First-principles data

* ZnZrF6 (P-31c): PBEsol c33 81.49 GPa, c44 37.73 GPa, Poisson's ratio (Voigt–Reuss–Hill average) 0.105, speed of sound (longitudinal, polycrystalline) 3.820 km/s, polycrystalline shear wave velocity 2.538 km/s, θD from the mean sound velocity 342.4 K
* tetragonal Pd4Si (P4/nmm, #129): MACE-MPA-0 (machine-learned potential) (remark: without LO-TO splitting) ω_max(Γ) 357 1/cm
* tetragonal ordered Hf0.5Ti0.5O2 (P-421m, #113), ε_biax = -0.8% in the (001) plane: HSE06 calculated band gap Eg 3.97 eV; vs experimental value: Hf0.5Ti0.5O2 (orthorhombic, Pbcn): optical gap = 3.42 eV (film, as deposited, indirect allowed transition, XPS Hf:Ti 0.48:0.52, optical absorption)
* monoclinic CoNi2Rh3Al6 (Pm, #6): HSE06 DOS near EF (about ±0.4 eV) 0.210 states/eV per atom, near-EF spin polarization 12.13 %, max. atomic spin moment ms 1.481 Bohr magnetons
* C32H30O8S2 (P-1), at 2 GPa: LDA (remark: doubtful) directional harmonic mean hole mass ⟨1/mh*⟩⁻¹ 5.451 m_0
* Nb8Re (I4/mmm): GFN1-xTB (tight binding) average volume per atom 18.5 Å³/atom
* Pt3Co2 (Cmmm): BEEF-vdW magnetic moment per atom 1.02 μB per atom
* monoclinic Fe2P2O7 (P21/c, #14): SevenNet-0 (machine-learned potential) average volume per atom 11.4 Å³/atom; vs experimental value: volume = 10.37 Å³/atom (296 K, diffraction)
* tetragonal Na2MnSnS4 (I-4, #82): PBEsol lowest photon energy hν with α ≥ 10 μm⁻¹ 2.688 eV, R(589 nm) 20.38 %, refractive index at 589 nm 2.593, extinction coefficient at 589 nm 0.343, refractive index at 193 nm 2.043, extinction coefficient at 193 nm 1.539
* rhombohedral Pb7Se3Te4 (R-3m, #166), ordered R-3m structure with 43% unlike-atom pairs: HSE06 calculated direct band gap 1.035 eV
* rhombohedral KNaLiAu3P2 (R3m, #160): SOGGA11-X lowest photon energy hν with α ≥ 10 μm⁻¹ 2.382 eV, refractive index at 589 nm 3.575, refractive index at 193 nm 1.643, extinction coefficient at 193 nm 2.141
* VAs2 (I4/mmm): r2SCAN bulk modulus 122 GPa
* monoclinic Ni3AgSn3 (Cm, #8): r2SCAN mass density 8.847 g/cm^3, average nearest-neighbour interatomic distance 2.562 Å, cell length a 12.13 Å, unit-cell parameter b 4.109 Å, c-axis lattice parameter 5.063 Å, lattice angle β of the conventional cell 107.8 °
* monoclinic Cd5ZnS2Te4 (Cm, #8), ε_biax = -1.5% in the (001) plane: Stillinger-Weber (force field) average volume per atom 29.2 Å³/atom
* trigonal MgCd2Se3 (P3m1, #156), lattice fixed to that of MgCd2S3: WC electron effective mass 0.11 m_0
* rhombohedral Bi4SSeTe4 (R3m, #160): r2SCAN+rVV10 directional harmonic mean hole mass ⟨1/mh*⟩⁻¹ 0.242 m_0
* KBaAs (F-43m), on the lattice of KBaSb: SOGGA (remark: doubtful) directional harmonic mean hole mass ⟨1/mh*⟩⁻¹ 1.293 m_0
* scheelite-type LuVO4 (I41/a, #88), +2.4% axial strain along [100] at fixed cross-section: PBEsol electron effective mass 2.07 m_0
* orthorhombic BaScLiSSe2 (Cmcm, #63): r2SCAN calculated direct band gap 1.897 eV
* monoclinic KAgHgS2 (C2/m, #12), ε_biax = +3% in the (010) plane: HSE06 maximum distance from Hg to its first-shell neighbors 2.554 Å, εzz (z normal to the (010) plane) -1.354 %
* cubic PtN2 (Pa-3, #205), ε_biax = -0.5% in the (111) plane: LDA (remark: doubtful) electron effective mass 0.83 m_0
* orthorhombic RuPt4NiSi4 (Amm2, #38): HSE12s average volume per atom 14.0 Å³/atom
* tetragonal Fe2Ni9Pb (P4/mmm, #123), lattice fixed to that of Fe2Ni9Ge: BEEF-vdW magnetic moment per atom 0.84 μB per atom
* tetragonal Cs3MnO4 (I-42m, #121): r2SCAN (remark: doubtful: two programs disagree under PBEsol) ΔEf -1.83 eV per atom